First-principles data

HSE06 hybrid DFT predicts that the (010) surface of MgZn2O3 (Cc) (14.5 Å film) has a theoretical minimum vertical band gap of 3.323 eV. As measured, MgZn2O3 (alloy, P63mc) has a band gap of 3.99 eV (film, optical transmission).
DFT (PBEsol) gives the Au1 Cu1 Ni2 Sn4 (10-10) surface (P-3m1) (3.5 Å film) a density of states N(E) averaged over approximately E_F ± 0.2 eV of 0.625 states/eV per atom.
DFT (PBEsol) predicts that Pd2 Pr1 Si2 (I4/mmm) (remark: not the ground state; doubtful: the run may have ended in a false, metastable or unconverged electronic or spin state) has a cell length a of 4.123 angstrom and a length of lattice vector c of 10.05 angstrom. Experiment gives it a = 4.223, c = 9.874 Å (ThCr2Si2-type tetragonal, powder X-ray diffraction).
r2SCAN+SOC predicts that Rh substituting for Au in Nb3Au (Pm-3n) (1 in 8) has a substitutional energy of -0.66 eV.
r2SCAN meta-GGA predicts that L1₂-ordered Pt3Ag has a density of states N(E) averaged over approximately E_F ± 0.4 eV of 0.801 states/eV per atom.
DFT (PBEsol) predicts that N3 Nb2 Ti1 (P-6m2) has a density of states N(E) averaged over approximately E_F ± 0.4 eV of 0.438 states/eV per atom.
HSE06 hybrid DFT predicts that neutral Ga on the Y site in Ag1 Cu4 Ga3 Y2 (P-4m2) (30-atom cell) has a density of states N(E) averaged over approximately E_F ± 0.4 eV of 0.401 states/eV per atom.
HSE06 hybrid DFT gives neutral interstitial Sn in La1 Se1 Sn1 (I4/mmm) (30-atom cell) a density of states N(E) averaged over approximately E_F ± 0.4 eV of 0.194 states/eV per atom.
HSE06 hybrid DFT gives Ga1 N1 Sc2 Y1 (P4/mmm) a density of states N(E) averaged over approximately E_F ± 0.4 eV of 0.377 states/eV per atom.
r2SCAN meta-GGA gives a neutral La vacancy (site 3 of 3) in La3Ti4O12 (Amm2) (38-atom cell) a density of states N(E) averaged over approximately E_F ± 0.4 eV of 0.434 states/eV per atom.
rigid-ion Morse (force field) predicts that the (101) facet of low cristobalite (silicon(IV) oxide) (8.2 Å film) has a surface energy of 1.90 J/m2. As measured, SiO2 (amorphous) has a mean surface energy of 0.27 J/m² (surface enthalpy).
HSE06 hybrid DFT gives neutral interstitial Ba in Ba2 Ca4 Sr3 (C2/m) (36-atom cell) a density of states N(E) averaged over approximately E_F ± 0.4 eV of 1.075 states/eV per atom.
DFT (PBEsol) predicts that Fe6 Mn1 Ni2 Pt1 (P4mm) (remark: doubtful: it relaxed to a cell whose proportions differ from the given one's by over 8%) has a C13 of 145.5 GPa, a C33 of 274.3 GPa, a C44 of 78.79 GPa, a maximum local spin moment of 2.638 μB and a Poisson's ratio (Hill) of 0.328.
DFT-LDA gives C-site B (site 3 of 3) in C3 Si4 Sn3 (P1) (1 in 9) (remark: doubtful: it includes the strain energy of another functional's geometry) a substitutional energy of -0.76 eV.
MACE-MPA-0 (machine-learned potential) predicts that Cu1 Mo1 Ti6 (I4/mmm) (remark: without LO-TO splitting) has a highest Γ-point phonon frequency of 234 cm⁻¹.
DFT (PBEsol) predicts that the (010) surface of Ag2GeS3 (P21/c) (9.7 Å film) has an E_vac − E_CBM of 4.36 eV.
N12 gives the Hf2 Pt3 (001) surface (I4/mmm) (7.3 Å film) (remark: doubtful) a vacuum work function of 4.82 eV.
r2SCAN meta-GGA gives the (001) surface of ScGe3 (Cmcm) (3.8 Å film) a surface energy of 0.89 J/m2.
HISS+SOC predicts that the (001) surface of SrPo (Fm-3m) (6.8 Å film) has a theoretical E_g of 2.14 eV.
r2SCAN+SOC gives Sn-site Pd in A15 niobium-three-tin (1 in 8) a density of states N(E) averaged over approximately E_F ± 0.4 eV of 1.054 states/eV per atom.
DFT (PBEsol) gives a neutral missing Ta atom (site 2 of 2) in C4 Hf1 Ta3 (Cmmm) (32-atom cell, from the pure elements) an energy of formation of 5.55 eV.
DFT (PBEsol) gives F4 Mg1 Mn1 (C2/c) a lowest zone-centre optic mode frequency (negative when imaginary) of 117.3 cm⁻¹.
r2SCAN+rVV10+SOC gives neutral Sr on the Bi site (site 2 of 2) in Bi1 O6 Sr3 (R-3) (40-atom cell) a density of states N(E) averaged over approximately E_F ± 0.4 eV of 1.140 states/eV per atom.
mBEEF predicts that Ag-site Cd (site 4 of 4) in Ag5 Al3 Sr2 (C222) (1 in 15) has a density of states N(E) averaged over approximately E_F ± 0.4 eV of 0.332 states/eV per atom.
r2SCAN meta-GGA predicts that Mo-site W in powellite (calcium molybdenum oxide) (1 in 8) (remark: doubtful) has a substitutional energy of -0.72 eV.
PET-MAD-S 1.6 (machine-learned potential) gives Al-site Sn in Al1 B4 Mg1 (P6/mmm) (1 in 4) a substitutional energy of 3.87 eV.
optB88-vdW gives Al substituting for Sn in TiSnPt2Se8 (P3m1) (1 in 4) a density of states N(E) averaged over approximately E_F ± 0.4 eV of 0.318 states/eV per atom.
HSEsol gives Sb substituting for Te in Ba2SeTe (R-3m) (1 in 7) a net spin magnetization integrated over the cell of 1 μB and a maximum local spin moment of 0.443 μB.
DFT-LDA gives the Co1 P2 U1 (100) surface (P4/nmm) (7.3 Å film) a vacuum work function of 4.16 eV.
PET-OMat-S (machine-learned potential) gives the Rh2 Y2 Zn1 (010) surface (Immm) (8.7 Å film) a surface energy of 1.33 J/m2.
DFT (PBEsol) gives the Au1 Ca1 La1 Pd1 (110) surface (F-43m) (7.6 Å film) a density of states N(E) averaged over approximately E_F ± 0.2 eV of 0.745 states/eV per atom.
r2SCAN+D3(BJ) predicts that the Ag1 Bi1 Sr1 (001) surface (P4/nmm) (15.0 Å film) has a theoretical E_g of 0.00 eV.